Simulation summary

We ran B1WC on LiNbO3-type ZnSnO3 (R3c) and found that its calculated band-gap energy is 2.94 eV. Experimentally, ZnSnO3 (R3c) has a band gap of 3.4 eV. We ran r²SCAN on LaLiO₂ (No. 166) and found that its atomic volume is 17.9 Å3/atom. When Mo₃V₃Ge₂Si (No. 189) (on the lattice of Ti3Mo3Ge2Si) is calculated with r²SCAN (remark: doubtful), the intrinsic resistivity at 300 K is 202.8 μΩ cm. When Zr₄SbC₂As (No. 187) is calculated with PET-OMAD-S (machine-learned potential), the elastic stiffness constant C44 is 118.4 GPa, the Poisson's ratio (Voigt–Reuss–Hill average) is 0.261, the longitudinal acoustic velocity (polycrystalline average) is 5.959 km s⁻¹, the vt (polycrystal) is 3.388 km s⁻¹ and the ΘD (elastic) is 438.4 K. We ran PBEsol on CuGeAsS (R3m) and found that its calculated band-gap energy is 0.00 eV. We ran PET-OMat-S (machine-learned potential) on ZnAu₂Pd (No. 99) and found that its minimum optical phonon frequency ω_min at the Γ point (imaginary modes negative) is 62.87 cm-1. When NiLaO₂ (No. 123) (-3% biaxial strain in the (100) plane) is calculated with SevenNet-0 (machine-learned potential), the atomic volume is 12.9 Å3/atom. We ran PBEsol on HSE06 bands with spin–orbit coupling on SnSi7 (Cm) and found that its directionally averaged electron mobility at 300 K is 1034 cm² V⁻¹ s⁻¹ and its μh (300 K, directional average) is 1651 cm² V⁻¹ s⁻¹. We ran PET-MAD-S 1.6 (machine-learned potential) on ordered Li₀.₅Na₀.₅AgI₂ (No. 121) and found that its elastic stiffness constant C44 is 4.90 GPa, its highest Gamma-point phonon wavenumber of the calculated cell is 273.7 cm-1, its enthalpy of mixing ΔH_mix from the I4̄2m end members LiAg₃I₄ and LiNa₃I₄ is 2.642 meV per atom, its Poisson's ratio (Voigt–Reuss–Hill average) is 0.411, its longitudinal acoustic velocity (polycrystalline average) is 2.346 km s⁻¹ and its vt (polycrystal) is 0.913 km s⁻¹. When Ag3Cd2BiO6 (C2/m) is calculated with mBEEF, the atomic volume is 16.1 Å3/atom. We ran HSE06 on SnSi₃CGe₃ (No. 25) and found that its calculated minimum vertical band gap is 0.607 eV and its mh* (harmonic average over directions) is 0.159 m_0. When TiAs2O6H2 (P-3) is calculated with GW (G₀W₀@PBEsol), the calculated minimum vertical band gap is 5.026 eV. When TiHf2CN2 (I4mm) is calculated with TM, the atomic volume is 11.2 Å3/atom. When ordered Sn₀.₅Si₀.₅S₂ (No. 82) is calculated with PBEsol, the bulk modulus is 19 GPa. When Ga₄WHf (No. 216) is calculated with r²SCAN, the ΔHf is 0.06 eV/atom. When aluminum orthovanadate (No. 12) is calculated with HSE12, the calculated band-gap energy is 4.62 eV. When Ge₂Bi₂S₂Te₃ (No. 160) is calculated with r2SCAN+rVV10, the atomic volume is 28.3 Å3/atom. We ran MVS on PtMn (P4/mmm) (-0.8% uniaxial strain along [001]) and found that its magnetic moment per atom is 0.00 μB/atom. We ran r2SCAN+rVV10 on GaHgBr (No. 156) (on the lattice of HgGaCl) and found that its density of electronic states g(E) within roughly 0.2 eV on either side of the Fermi level is 0.074 states/eV per atom. We ran PET-OMAD-S (machine-learned potential) on ordered Ba₀.₇₅Ca₀.₂₅Se (No. 65) and found that its bulk modulus is 41 GPa. When La2AlSi (Amm2) is calculated with r²SCAN, the density of electronic states g(E) within roughly 0.2 eV on either side of the Fermi level is 0.861 states/eV per atom and the mean Fermi velocity ⟨vF⟩ is 2.624 10⁵ m/s. When InPdTiMg (No. 216) is calculated with HSE06 (remark: without LO-TO splitting), the highest-frequency Γ mode without LO–TO splitting is 258 cm-1. We ran HSE06 on ordered InP₀.₂Sb₀.₈ (No. 160) (+1.5% biaxial strain in the (0001) plane) and found that its density of electronic states g(E) within roughly 0.2 eV on either side of the Fermi level is 0.029 states/eV per atom, its elastic strain energy is 4.462 meV per atom and its half-trace of the in-plane stress tensor (compression negative) is 1.412 GPa. When CsAgMgTe2 (I-4m2) is calculated with PET-OMat-S+D3(BJ) (machine-learned potential), the modulus of rigidity (Hill average) is 12.76 GPa, the Young's modulus (Voigt–Reuss–Hill average) is 32.49 GPa, the elastic stiffness constant C11 is 48.89 GPa, the elastic stiffness constant C12 is 10.87 GPa, the elastic stiffness constant C13 is 15.75 GPa and the elastic stiffness constant C33 is 33.74 GPa. We ran MACE-MPA-0 (machine-learned potential) on Al₅MoTi₂ (No. 25) and found that its minimum optical phonon frequency ω_min at the Γ point (imaginary modes negative) is 137.1 cm-1. We ran r²SCAN on Cs2SnBr2Cl2I2 (Fmmm) and found that its me* is 0.41 m_0. When GaAgPdPt (No. 99) is calculated with r²SCAN, the density of electronic states g(E) within roughly 0.2 eV on either side of the Fermi level is 0.259 states/eV per atom, the mean Fermi velocity ⟨vF⟩ is 9.491 10⁵ m/s, the isotropically averaged Drude plasma energy is 6.784 eV, the ħω_p,ab is 6.363 eV, the intraband plasma energy for polarisation parallel to the c axis is 7.555 eV and the ⟨ρλ⟩ (orientational average) is 11.55 10⁻¹⁶ Ω m². When Li3PO4 (I-42m) is calculated with SevenNet-0 (machine-learned potential), the atomic volume is 10.1 Å3/atom. In the lab, Li3PO4 (Pnma) shows a volume of 9.93 Å³/atom (diffraction). When strontium dioxide (No. 71) (on the lattice of CaO2) is calculated with HISS, the calculated minimum vertical band gap is 5.642 eV. When SnVS₂Se₂ (No. 164) (on the lattice of NbSnS2Se2) is calculated with PBEsol+DMFT, the largest lasting magnetic moment of any d shell in the paramagnetic regime is 1.007 μB, the largest instantaneous d-shell magnetic moment is 2.004 μB and the m*/m_band is 1.994. When PbSn₂SiO₈ (No. 65) is calculated with r2SCAN+rVV10, the me* is 0.20 m_0. When W₃Zr₂TaC₃ (No. 156) is calculated with PET-OMat-S (machine-learned potential), the atomic volume is 14.1 Å3/atom.